- Cs2SiF6 (space group Fm-3m): PBEsol volume 19.1 Å³/atom; vs experiment: volume = 19.52 Å³/atom (diffraction)
- Ir2Al3 (space group I4/mmm): revTPSS volume 13.9 Å³/atom
- Ni5Ge (space group C2/m), +2% biaxial strain in the (100) plane: r2SCAN volume 11.1 Å³/atom
- HgBe3S3Te (space group R3m): PET-OMat-S (machine-learned potential) volume 19.1 Å³/atom